Within HSE06, B2 CsBr ((110)-plane biaxial strain: -2.4%) is found to have a computed lowest direct band-gap energy E$_{dir}$ of 5.573 eV, an energy difference ΔE with respect to the unstrained lattice of 4.180 meV atom⁻¹ and an average in-plane normal stress (+ tensile, − compressive) of -0.709 GPa. Experimentally, unstrained CsBr (Pm-3m) has a band gap of 7.3 eV. Within HSE06+D3, TiPt2S3Se3 (P3m1) (-1.6% biaxial strain in the (0001) plane) is found to have a lattice parameter a of 3.510 Å, a cell parameter along the c axis of 17.26 Å, a density of 6.953 g/cc, a mean nearest-neighbour (NN) spacing of 2.421 Å, a minimum first-shell coordination distance d$_{min}$ of Pt of 2.377 Å and a distance from platinum to the furthest atom in its first coordination sphere of 2.453 Å. Within r²SCAN, CdAg3 (C2/m) is found to have a density of 10.05 g/cc, a mean nearest-neighbour (NN) spacing of 2.915 Å, a lattice parameter a of 9.746 Å, a b-axis length of 2.991 Å, a cell parameter along the c axis of 5.039 Å and an interaxial angle β in the conventional cell of 101.2 °. W (Fd-3m) ((001)-plane biaxial strain: +2.25%) was studied in PBEsol, where its computed VBM–CBM gap equals 0.0 eV. In experiments on unstrained W (phase not stated), the band gap is 0 eV (a metal, no gap). Within PBEsol, In6AlP5Sb2 (R3m) (+1.2% biaxial strain in the (0001) plane) is found to have an energy difference ΔE with respect to the unstrained lattice of 2.804 meV atom⁻¹ and an average in-plane normal stress (+ tensile, − compressive) of 1.378 GPa. Within PBEsol, Fe$_{4}$ZnGa$_{3}$ (R-3m) is found to have a volume per atom of 12 Å3/atom. Within DD-RSH-CAM, beta-Zn2V2O7 (C2/m) is found to have a computed lowest direct band-gap energy E$_{dir}$ of 5.628 eV. Within TM, wolframite-type ScTaO$_{4}$ (P2/c) (-1.2% axial strain in the [010] direction) (remark: doubtful) is found to have a conduction-band effective mass of 2.31 m_0. Zr$_{7}$C$_{3}$N$_{4}$ (R-3m) was studied in r²SCAN, where its lattice parameter a equals 3.287 Å, its cell parameter along the c axis equals 56.22 Å, its density equals 6.917 g/cc, its mean nearest-neighbour (NN) spacing equals 2.298 Å, its minimum first-shell coordination distance d$_{min}$ of C equals 2.288 Å and its distance from carbon to the furthest atom in its first coordination sphere equals 2.355 Å. Within HSE06, Ga$_{3}$Al$_{2}$P$_{4}$As (R3m) is found to have a computed lowest direct band-gap energy E$_{dir}$ of 2.414 eV. NaInAs (C2/m) was studied in LDA, where its N(E) within ~0.2 eV of E$_{F}$ equals 0.113 states/eV per atom. Within HSE06+D3, C$_{2}$ClNO (P-1) (under 0.5 GPa) is found to have a computed lowest direct band-gap energy E$_{dir}$ of 5.096 eV. Within PET-OMat-S (machine-learned potential), Y$_{4}$HfZr$_{3}$O$_{14}$ (R-3m) ((0001)-plane biaxial strain: +1.5%) is found to have a volume per atom of 14 Å3/atom. Within PBEsol, Sr3MgO4 (Pm-3m) is found to have an incompressibility of 102 GPa. Ta$_{2}$MoSe$_{4}$Te$_{2}$ (P3m1) was studied in r²SCAN+rVV10, where its lattice parameter a equals 3.474 Å, its cell parameter along the c axis equals 20.71 Å, its density equals 7.891 g/cc, its mean nearest-neighbour (NN) spacing equals 2.636 Å, its minimum first-shell coordination distance d$_{min}$ of Te equals 2.709 Å and its distance from tellurium to the furthest atom in its first coordination sphere equals 2.711 Å. HfTaNb (P3m1) was studied in LDA, where its N(E) within ~0.2 eV of E$_{F}$ equals 1.282 states/eV per atom and its ⟨v$_{F}$⟩ equals 3.053 10⁵ m/s. Kr (P6$_{3}$/mmc) (under 1.5 GPa) was studied in rVV10, where its conduction-band effective mass equals 0.38 m_0. When Kr (solid, Fm-3m) at ambient pressure is measured, the electron mass is 0.5 m_e (from Wannier series of methyl iodide impurity, impurity absorption spectra). PtAuPb2 (Pmma) was studied in PET-OMAD-S (machine-learned potential), where its E$_{f}$ equals -0.1 eV per atom. L10 FeNi (P4/mmm) (at 4 GPa) was studied in LDA, where its computed VBM–CBM gap equals 0.0 eV. Within HSE06, CsMg4SbAs2 (P4/mmm) (-1% biaxial strain in the (100) plane) is found to have a computed VBM–CBM gap of 1.6 eV. Within BLYP, NaOH (R3m) (remark: doubtful: the cell is unstable against strain in DFT) is found to have an elastic stiffness c11 of 25.06 GPa, an elastic stiffness c12 of 39.47 GPa, an elastic stiffness c13 of 3.94 GPa, an elastic stiffness c33 of 29.39 GPa and an elastic stiffness c44 of 16.51 GPa. NbMoSn$_{2}$S$_{8}$ (C2/m) was studied in r²SCAN, where its E$_{f}$ equals -0.6 eV per atom. Zn2In2As2SeS (Pm) (+1.12% shear strain between [100] and [010]) was studied in PBE0, where its computed lowest direct band-gap energy E$_{dir}$ equals 1.531 eV and its median of the optical transition energies equals 5.841 eV. Within PBEsol, Ag$_{2}$CuF$_{4}$ (Cmce) ((001)-plane biaxial strain: +1%) is found to have a volume per atom of 15 Å3/atom. Within PBEsol, VNi$_{5}$ (Cmmm) (-3% axial strain in the [001] direction) is found to have a N(E) within ~0.2 eV of E$_{F}$ of 1.083 states/eV per atom, an energy difference ΔE with respect to the unstrained lattice of 5.506 meV atom⁻¹ and an axial stress under uniaxial loading (tensile positive) of -5.342 GPa. Cr$_{5}$B$_{3}$ (I4/mcm) ((001)-plane biaxial strain: -1.5%) was studied in SCAN+rVV10, where its N(E) within ~0.4 eV of E$_{F}$ equals 0.726 states/eV per atom, its energy difference ΔE with respect to the unstrained lattice equals 8.576 meV atom⁻¹ and its average in-plane normal stress (+ tensile, − compressive) equals -10.07 GPa. Ti$_{2}$C (P-3m1) was studied in PBEsol, where its incompressibility equals 141 GPa. KNi2Se2 (I4/mmm) (on the lattice of KNi2S2) was studied in r²SCAN, where its incompressibility equals 79 GPa. CaHfN$_{2}$ (I4$_{1}$/amd) was studied in HSE06, where its computed VBM–CBM gap equals 1.1 eV. Within r²SCAN, wurtzite GaP (shear strain of +1.5% between the [1-100] and [0001] directions) is found to have a hole eff. mass (directional harmonic avg.) of 0.281 m_0, an energy difference ΔE with respect to the unstrained lattice of 0.669 meV atom⁻¹ and a τ$_{shear}$ of 0.715 GPa. Experimentally, unstrained GaP (F-43m) has a hole mass of 0.6 m_e (single value). Within r²SCAN, SnSi$_{5}$Ge$_{6}$ (C222) is found to have a computed lowest direct band-gap energy E$_{dir}$ of 0.671 eV. PdAl$_{2}$ (Fm-3m) (ε$_{biax}$ = -1.5% in the (110) plane, all other strains zero) was studied in HSE06, where its N(E) within ~0.2 eV of E$_{F}$ equals 0.322 states/eV per atom, its ⟨v$_{F}$⟩ equals 12.52 10⁵ m/s, its energy difference ΔE with respect to the unstrained lattice equals 6.820 meV atom⁻¹ and its average in-plane normal stress (+ tensile, − compressive) equals -4.369 GPa.